Formula & Space group & System & Method & Remark & Result & measured \\
\hline
Ge2SiN4 & P21/m & -0.8% biaxial strain in the (010) plane & GGA-PBE & - & average in-plane stress (tensile positive) -3.564 GPa & - \\
Cs2NaCuO2 & C2/m & - & GGA-PBEsol & - & lowest zone-centre optic mode frequency (negative when imaginary) 51.98 1/cm & - \\
Mg4H7F & Amm2 & -0.5% [010] uniaxial strain & rSCAN & - & calculated energy band gap 4.5 eV & - \\
ordered Ge0.5Sn0.5S2 & I-4 & - & PBE0@PBE & - & calculated min. direct gap 3.774 eV & - \\
1T-iridium ditelluride & - & - & r2SCAN+rVV10 & - & density of states N(E) averaged over approximately EF ± 0.2 eV 0.534 states/eV per atom; average vF 6.344 10⁵ m/s & - \\
orthorhombic tin selenide & Pnma & - & DFT-LDA & - & formation enthalpy -0.4 eV per atom & formation enthalpy = -88.7 kJ/mol (298.15 K) \\
SmYO2F2 & R3m & - & SevenNet-0 (machine-learned potential) & - & Hill shear modulus 55.65 GPa; Hill Young's modulus EH 144.4 GPa; C11 200.5 GPa; C12 88.64 GPa; C13 81.49 GPa; C33 171.8 GPa & - \\
W3Mo4 & R3m & +0.75% [0001] uniaxial strain & PET-OMAD-S (machine-learned potential) & - & elastic strain energy 0.718 meV/atom; uniaxial tensile stress (negative in compression) 1.904 GPa & - \\
Zr2CN & R-3m & - & GGA-PBE & - & density of states N(E) averaged over approximately EF ± 0.4 eV 0.257 states/eV per atom; relative energy E_rel (reference: P3m1 ordering) -13.20 meV/atom & - \\
SiO2 & P6222 & - & GGA-PBEsol & - & calculated energy band gap 6.1 eV & SiO2 (phase not stated): band gap = 9.0 eV (indirect) \\
chromium(III) chloride & - & atomically thin sheet & GGA-PBE & - & electron affinity χ 5.0 eV & - \\
Sr2ZrPbO6 & P4/mmm & keeping the Sr2TiPbO6 lattice & HSE06 hybrid DFT & - & calculated min. direct gap 3.203 eV & - \\
lithium hexafluoromanganate(IV) & P-31c & - & PBEsol+U & - & magnetic moment 0.3 μ_B/atom & - \\
molybdenum disulfide & - & atomically thin sheet, +1% in-plane biaxial strain & GGA-PBEsol & - & elastic strain energy 2.693 meV/atom; mean in-plane stress (σxx + σyy)/2 (negative in compression) 1.669 N/m & - \\
rocksalt zirconium carbide & - & - & GGA-PBE & - & cell volume per atom 13 A^3/atom & volume = 12.98 Å³/atom (298 K, diffraction) \\
VPt3Se8 & P-3m1 & -1% [1-100] uniaxial strain & PBE+D3(BJ) & - & cell volume per atom 20 A^3/atom & - \\
ordered SiAs0.5P0.5 & - & atomically thin sheet, +1% in-plane biaxial strain & HSE06 hybrid DFT & doubtful & ionisation energy 6.2 eV & - \\
AuTlSeTe & P3m1 & at 2 GPa & GGA-PBE & - & unit-cell parameter a 4.438 Å; lattice constant c 7.286 Å; calculated density 8.124 g/cm^3; nearest-neighbor distance averaged over all atoms 2.676 Å; average nearest-neighbor distance at the 4-coordinate Tl site 2.864 Å & - \\
Na2VSiO5 & P4/nmm & - & r2SCAN meta-GGA & - & magnetic moment 0.1 μ_B/atom & - \\
β-GaS & P63/mmc & - & DFT-LDA & - & cell volume per atom 21 A^3/atom & volume = 21.57 Å³/atom (diffraction) \\
ordered PbSi0.5Ge1.5 & P3m1 & - & r2SCAN+rVV10 & doubtful: it includes the strain energy of another functional's geometry & formation enthalpy 0.2 eV per atom & - \\
LaAg5 & P6/mmm & - & MACE-MPA-0 (machine-learned potential) & - & C44 22.30 GPa; Voigt-Reuss-Hill Poisson ratio ν_VRH 0.325; longitudinal acoustic velocity (polycrystalline average) 3.445 km/s; polycrystalline transverse sound velocity 1.753 km/s; Debye temperature (elastic) 208.7 K & - \\
Zn2TiSnO6 & R3 & +0.5% uniaxial strain along [0001] & rigid-ion Morse (force field) & - & cell volume per atom 11 A^3/atom & - \\
nickel carbonate & R-3c & FM & PBEsol+U & - & magnetic moment 0.4 μ_B/atom & - \\
molybdenum diselenide & - & atomically thin sheet, -3% in-plane biaxial strain & GFN1-xTB (tight binding) & without LO-TO splitting & highest optical phonon frequency at Γ 312 1/cm & - \\
RuCuAg & I4mm & +0.5% biaxial strain parallel to (110) & r2SCAN meta-GGA & - & density of states N(E) averaged over approximately EF ± 0.2 eV 0.845 states/eV per atom; average vF 4.100 10⁵ m/s & - \\
Mg2Ge2N3Cl3 & R3 & (10-10) biaxial strain, ε∥ = +3.6%, ε⊥ = 0 & DFT-LDA & - & CBM effective mass 0.32 m₀ & - \\
ordered Sc0.75Ga0.25N & P6_3mc & - & PBE+D2 & doubtful: it includes the strain energy of another functional's geometry & formation enthalpy -1.4 eV per atom & - \\
La4Pb3 & I-43d & - & GGA-PBEsol & - & cell volume per atom 33 A^3/atom & volume = 33.81 Å³/atom (diffraction) \\
Mg2ZnCl6 & C2/m & -1% biaxial strain in the (100) plane & PBE+D3(BJ) & - & elastic strain energy 0.950 meV/atom; average in-plane stress (tensile positive) -0.548 GPa & - \\
TaNbSe8 & P422 & -2.25% biaxial strain in the (001) plane & PET-OMAD-S (machine-learned potential) & - & cell volume per atom 21 A^3/atom & - \\
Cd4Zn2SeS5 & P3m1 & - & GLLB-SC & - & directionally averaged hole effective mass (harmonic mean) 0.461 m₀ & - \\